Computed values

C8H7EuO9S [P-1, triclinic] by r²SCAN+rVV10 => dE_g/dP 33.7 meV/GPa, computed band gap volume deformation potential -0.91 eV, computed change in the smallest direct energy gap per unit volumetric strain -0.92 eV, logarithmic volume derivative of the magnetic moment 0.12, hydrostatic bulk modulus 27.1 GPa
BaAgScTe2Se [Cmcm] by r²SCAN+rVV10 => dE_g/dP -46.6 meV/GPa, computed band gap volume deformation potential 2.20 eV, computed change in the smallest direct energy gap per unit volumetric strain 1.57 eV, hydrostatic bulk modulus 47.3 GPa
Sr2Fe2P3O12F2 [P-1, triclinic] by r²SCAN+U => dE_g/dP 21.7 meV/GPa, computed band gap volume deformation potential -1.45 eV, computed change in the smallest direct energy gap per unit volumetric strain -1.81 eV, logarithmic volume derivative of the magnetic moment 0.34, hydrostatic bulk modulus 66.5 GPa
Bi2Te3 [R3m, rhombohedral] by r²SCAN+rVV10 => dE_g/dP -110 meV/GPa, computed band gap volume deformation potential 3.07 eV, computed change in the smallest direct energy gap per unit volumetric strain 3.07 eV, hydrostatic bulk modulus 27.8 GPa [observed: Bi2Te3 (R-3m): pressure slope of the gap -20 meV/GPa; Bi2Te3 (alpha, rhombohedral tetradymite, R-3m): bulk modulus 32.5 GPa]